r2SCAN predicts that Nb2SiO [P4/mmm] has a volume of 14.7 A^3/atom.

r2SCAN+rVV10 predicts that CuS [R-3m] has a volume of 16.6 A^3/atom. When CuS (P63/mmc) is measured, the volume is 17.04 Å³/atom (diffraction).

r2SCAN+rVV10 gives YAu4P2F [P21/m] a volume of 17.9 A^3/atom.

r2SCAN gives TiFeCoGe [F-43m] a volume of 12.2 A^3/atom.

r2SCAN predicts that NaRuAlH6 [F-43m] has a volume of 9.0 A^3/atom.

r2SCAN gives tetragonal FeS a volume of 19.5 A^3/atom. When it is measured, the volume is 17.03 Å³/atom (298 K, diffraction).

r2SCAN predicts that Sr5O3 [I4/mmm] has a volume of 24.3 A^3/atom.

r2SCAN predicts that Al2W3N6 [Cmcm] has a volume of 10.5 A^3/atom.